DFT results

compound  space group  case  functional  remark  ionisation energy [eV]  experiment
AlInAsSb(100) surface  Pmn2₁, No. 31  6.5-Å-thick slab  DFT-HSE06  -  5.56  -
In₂AgTe₃I(010) surface  Cm, No. 8  4.4-Å-thick slab  DFT-r2SCAN  -  5.31  -
SnAu₂SrS₄(100) surface  I222, No. 23  16.2-Å-thick slab  DFT-HSE06  -  6.17  -
FeTlBr₃(001) surface  Pnma, No. 62  22.6-Å-thick slab  DFT-HSE06  -  6.54  -
CdBa₂B₂O₆(100) surface  C2/m, No. 12  12.7-Å-thick slab  DFT-HSE06  -  5.04  -
K3LaBr6  R-3  (11-20) surface, 8.2 Å film  DFT-r2SCAN  -  6.39  -
SnGe3  C2  (100) surface, 4.2 Å film, hydrogen-capped  DFT-r2SCAN  -  5.04  -
TiTa₂O₆(001) surface  P4₂/mnm, No. 136  4.4-Å-thick slab  DFT-r2SCAN  -  4.69  -
BaSe₂S(100) surface  P4̄2₁m, No. 113  10.6-Å-thick slab  mTASK  -  5.15  -
Ga₅PAs₂Sb₂(100) surface  I4̄m2, No. 119  8.2-Å-thick slab  DFT-r2SCAN  -  4.85  -
GeSe  R-3m  sheet, 1 layer  DFT (LDA)  doubtful  5.69  GeSe (orthorhombic layered, Pnma): ionisation energy 5.48 eV (XPS)
ordered Ga₀.₂Al₀.₈N(001) surface  Immm, No. 71  14.4-Å-thick slab  HISS  -  5.61  -